formula & symmetry & system & theory & remark & highest zone-center phonon [cm-1] & expt. \\
\hline
MgWSe$_4$ & P2/c & - & PET-OMAD-S (machine-learned potential) & without LO-TO splitting & 264 & - \\
Cu$_2$InGaO$_4$ & P$\bar{6}$m2 & - & r2SCAN+D3(BJ)-ATM & without LO-TO splitting & 747 & - \\
NbV$_5$ & P$\bar{3}$m1 & - & MACE-MPA-0 (machine-learned potential) & without LO-TO splitting & 263 & - \\
Au$_2$CdSiSe$_4$ & Pmn2$_1$ & - & MACE-MPA-0+D3(BJ) (machine-learned potential) & without LO-TO splitting & 363 & - \\
Sr$_2$ZrNi$_3$Sb$_4$ & P$\bar{4}$m2 & - & MACE-MPA-0 (machine-learned potential) & without LO-TO splitting & 182 & - \\
TaMoCo3Ni3 & Amm2 & - & EAM (force field) & without LO-TO splitting & 297 & - \\
SiCl$_2$F$_3$I & Cmce & P = 2 GPa & rVV10 & without LO-TO splitting & 966 & - \\
B1 indium mononitride & - & -2.4% biaxial strain parallel to (001), zero out-of-plane strain & GFN1-xTB (tight binding) & without LO-TO splitting & 300 & InN (F-43m): highest zone-centre phonon 457 cm⁻¹ (film, Raman scattering) \\